First-principles data

cubic BaSnO3 (Pm-3m), at 20 gigapascals | HSE06@PBE | calculated smallest direct gap: 4.449 eV [observed: BaSnO3 (Pm-3m) at ambient pressure: smallest direct gap 3.5 eV (single crystal, onset of direct absorption, approximate, ellipsometry)]
SrH2 (Fm-3m) | PBE+D3(BJ) | mean electron effective mass: 0.48 electron masses
W2Mo (P-3m1) | PET-MAD-S 1.6 (machine-learned potential) | formation energy: 0.00 eV per atom
InAl2P2Sb (I-4m2) | DFT-LDA | formation energy: -0.28 eV per atom
Zn3STe2 (I-4m2) | PET-MAD-S 1.6+D3(BJ) (machine-learned potential) (remark: doubtful) | mean lattice thermal conductivity at 300 K: 13.55 W/(m K) | lattice thermal conductivity across the c axis at 300 K: 14.87 W/(m K) | mean lattice thermal conductivity at 300 K with a single isotope of each element: 14.17 W/(m K)
W7Mo (P-4m2) | DFT (PBEsol) | volume: 15.9 Å³ per atom
WSi3C4 (P3m1) | DFT (PBE) | formation energy: 0.03 eV per atom
AuAg2Sn (P-6m2) | PET-OMat-S (machine-learned potential) | elastic constant C11: 84.15 GPa | elastic constant C12: 91.02 GPa | elastic constant C13: 51.18 GPa | elastic constant C33: 129.5 GPa | elastic constant C44: 5.92 GPa
rock-salt RbF (Fm-3m) | DFT (PBE) | volume: 23.7 Å³ per atom [observed: volume 22.43 Å³/atom (diffraction)]
B3N2As (I-4m2), +1.6% biaxial strain in the (001) plane | DFT (PBEsol) | calculated band gap: 0.83 eV
famatinite Cu3SbS4 (I-42m), at 12 GPa | DFT (PBEsol) | change in volume: -10.65 %
Zr3CN (R3m) | PET-OMat-S (machine-learned potential) (remark: doubtful: the cell is unstable against strain in DFT) | elastic constant C44: 61.34 GPa | Poisson's ratio (Hill average): 0.270 | longitudinal speed of sound in a polycrystal: 6.529 km/s | transverse speed of sound in a polycrystal: 3.667 km/s | elastic Debye temperature: 490.9 K
Ta (Im-3m), +1% biaxial strain in the (001) plane | CHGNet 0.3.0 (machine-learned potential) | volume: 18.4 Å³ per atom [observed: unstrained Ta (Im-3m): volume 18.06 Å³/atom (diffraction)]
AgCuSn2 (P3m1) | DFT (PBE) (remark: doubtful) | mean Fermi velocity: 9.321 10⁵ m/s
cubic Laves phase YIr2 | DFT (PBEsol) | lattice constant a: 7.493 Å | density: 14.94 g/cm³ | mean distance to the nearest neighbour: 2.802 Å [observed: a = 7.524 Å (C15 Cu2Mg type)]
rorisite (CaFCl) (P4/nmm), at 4 GPa | GW (G0W0@PBEsol) | calculated band gap: 8.68 eV